First-principles data

Calculations on Ta3Ni4 (I4/mmm) (-1% uniaxial strain along [100]) with MACE-MPA-0 (machine-learned potential) yield a cell volume per atom of 14.0 Å3/atom. Calculations on NaAgBaFeV2O8 (P3m1) with hybrid DFT (HSE06) yield a cell volume per atom of 13.1 Å3/atom. Calculations on Y4N2STe2 (C2/m) with PET-MAD-S 1.6 (machine-learned potential) yield a cell volume per atom of 24.2 Å3/atom. Calculations on C14H24Sn2 (C2/m) with HSE06+D3 yield a cell volume per atom of 10.9 Å3/atom. Calculations on NaHSe (P4/nmm) with optB88-vdW yield a cell volume per atom of 21.7 Å3/atom. Calculations on Ca2TiO4 (P4122) with PET-OMAD-S (machine-learned potential) yield a cell volume per atom of 13.3 Å3/atom. With optB88-vdW, we obtain for RuSe2 (Pa-3) a cell volume per atom of 18.5 Å3/atom. When RuSe2 (Pa-3) is measured, the volume is 17.42 Å³/atom (diffraction). With r2SCAN+SOC, we obtain for Sc3Au2Al2Zn2 (Cm) a cell volume per atom of 17.9 Å3/atom. Calculations on Cs2UO2Cl4 (C2/m) (+2.25% biaxial strain in the (001) plane) with DFT (PBEsol) yield a cell volume per atom of 29.3 Å3/atom. In experiments on unstrained Cs2UO2Cl4 (C2/m), the volume is 28.58 Å³/atom (100 K, diffraction). Calculations on C4H5BrN2O (P-1) with PET-OMat-S+D3(BJ) (machine-learned potential) yield a cell volume per atom of 10.9 Å3/atom. When C4H5BrN2O (P-1) is measured, the volume is 11.53 Å³/atom (293 K, diffraction). With DFT (r2SCAN), we obtain for Mg2La3LuO8 (Amm2) a cell volume per atom of 13.1 Å3/atom. With DFT (PBEsol), we obtain for zircon-type YbAsO4 (-1.5% uniaxial strain along [001]) a cell volume per atom of 12.5 Å3/atom. Experiment gives unstrained YbAsO4 (I41/amd) a volume of 12.64 Å³/atom (293 K, diffraction).